{"formula": "trigonal Al5GaP6", "sg": "P31m, trigonal", "xc": "GLLB-SC", "theoretical band gap [eV]": 2.84}
{"formula": "Mn2Rh3Ge", "sg": "P63/mmc", "xc": "PBEsol+DMFT", "remark": "not the ground state", "theoretical band gap [eV]": 0.00}
{"formula": "BaZnCd6", "sg": "P4/mmm", "case": "-1% biaxial strain in the (110) plane", "xc": "DFT-PBEsol", "theoretical band gap [eV]": 0.00}
{"formula": "U2Pt2Sn", "sg": "P4/mbm", "measured": "U2Pt2Sn (P42/mnm): band gap = 0 eV (a metal, no gap)", "xc": "DFT-HSE06", "theoretical band gap [eV]": 0.00}
{"formula": "trigonal ZrSn4S10", "sg": "P-3m1, trigonal", "xc": "PBE0-1/3", "theoretical band gap [eV]": 3.03}
{"formula": "Au3Ag6Sn2Bi", "sg": "P3m1", "xc": "DFT-PBEsol", "theoretical band gap [eV]": 0.00}
{"formula": "trigonal SiGe", "sg": "P3m1, trigonal", "measured": "Si0.5Ge0.5 (alloy, amorphous): optical gap = 1.43 eV (film, hydrogenated a-Si,Ge:H, about 50 at.% Ge, magnetron sputtered, Tauc plot)", "xc": "DFT-PBEsol", "theoretical band gap [eV]": 0.40}
{"formula": "rhombohedral Ga3In2N5", "sg": "R3m, rhombohedral", "case": "uniaxial ε_[11-20] = +1%, ε⊥ = 0", "measured": "Ga3In2N5 (alloy, P63mc): band gap = 2.05 eV (film, optical transmission)", "xc": "BLYP", "theoretical band gap [eV]": 0.31}